Simulation summary

Formula, Symmetry, Case, experiment, Theory, Remark, Result
tetragonal Ir2PbB2, "I4/mmm, No. 139", -, -, HSE06, doubtful: it includes the strain energy of another functional's geometry, formation energy -0.03 eV/atom
hexagonal TaWIr6, "P-6m2, No. 187", +2% biaxial (0001) strain at constant perpendicular cell length, -, PBEsol, -, "density of states within about 0.2 eV of the Fermi level 0.467 states/eV per atom; energy relative to the unstrained cell 29.34 meV/atom; mean in-plane stress, positive in tension 15.61 GPa"
tetragonal MoPtCo6, "P4/mmm, No. 123", -, -, PBEsol, -, formation energy 0.00 eV/atom
tetragonal KAu2PO4, "I-42m, No. 121", -, -, SevenNet-0 (machine-learned potential), -, volume 15.3 Å³/atom
Ti2VMo2, R-3m, at 4 GPa, -, PBEsol, -, volume 14.7 Å³/atom
rhombohedral Li2TaBiO6, "R3, No. 146", +4.5% [0001]/[11-20] shear strain, -, PBEsol, -, theoretical band gap 1.51 eV
trigonal Ru6Al4CuNi, "P3m1, No. 156", -, -, r2SCAN+rVV10, -, theoretical band gap 0.00 eV
monoclinic InGeTe3, "P2_1/m, No. 11", -, -, HSE06, doubtful: it includes the strain energy of another functional's geometry, formation energy -0.14 eV/atom
trigonal C6H16ClN, "P31c, No. 159", under 1 GPa pressure, "C6H16ClN (P31c) at ambient pressure: volume = 8.60 Å³/atom (120 K, diffraction)", r2SCAN+D3(BJ), -, volume 7.8 Å³/atom
orthorhombic K2LiSb, "Cmcm, No. 63", -, -, HSE06, -, volume 35.7 Å³/atom
monoclinic MgBi2O4, "C2/m, No. 12", -, -, HSE06, -, mean distance from the Mg site to its 6 nearest neighbours 2.187 Å
triclinic C16H22S8, "P-1, No. 2", -, -, r2SCAN+D3(BJ), doubtful, hole mass (harmonic mean over directions) 3.825 m_e
hexagonal ordered Cs2.5K0.5As, "P-6m2, No. 187", -, -, PBEsol, -, formation energy -0.30 eV/atom
tetragonal NiPdAuZn3, "I4/mmm, No. 139", +1.5% biaxial (110) strain at constant perpendicular cell length, -, HSE06, -, theoretical band gap 0.00 eV
trigonal Pt2ZnGa2, "P-3m1, No. 164", -, -, r²SCAN, -, volume 16.2 Å³/atom
orthorhombic MnRePt6Ni, "Fmm2, No. 42", -, -, r²SCAN, doubtful, density of states within about 0.2 eV of the Fermi level 0.670 states/eV per atom; spin polarisation near the Fermi level -25.93 %; largest spin moment on one atom 3.785 μB
cinnabar mercuric telluride, -, -1.2% strain applied along the [0001] axis, unstrained HgTe (phase not stated): band gap = 0.0 eV (zero-gap material), HSE03, -, theoretical band gap 1.15 eV
tetragonal Ca2Li5Al2, "P4/mmm, No. 123", -, -, PET-OMAD-S (machine-learned potential), -, bulk modulus 23 GPa
ScGe3BiTe6, R3m, -, -, LDA, -, volume 28.3 Å³/atom
orthorhombic MnPd2, "Cmcm, No. 63", -, -, PBEsol, not the ground state, lowest optical phonon at the zone centre (negative if imaginary) 45.97 cm⁻¹
trigonal RbTlZn2P2, "P-3m1, No. 164", -, -, LDA, -, elastic constant C33 60.47 GPa; elastic constant C44 21.01 GPa; Poisson's ratio (Hill average) 0.253; longitudinal speed of sound in a polycrystal 3.912 km/s; transverse speed of sound in a polycrystal 2.251 km/s; elastic Debye temperature 261.7 K
rhombohedral GdAlH6, "R-3m, No. 166", -, -, PBEsol+D3, -, largest spin moment on one atom 7.030 μB
rhombohedral SnBi2ZrO6, "R3, No. 146", -, -, MACE-MPA-0+D3(BJ) (machine-learned potential), -, volume 15.6 Å³/atom
C7H3F2N, P21/m, at 2 GPa, -, HSE06+D3(BJ), without LO-TO splitting, highest zone-center phonon frequency 3286 cm-1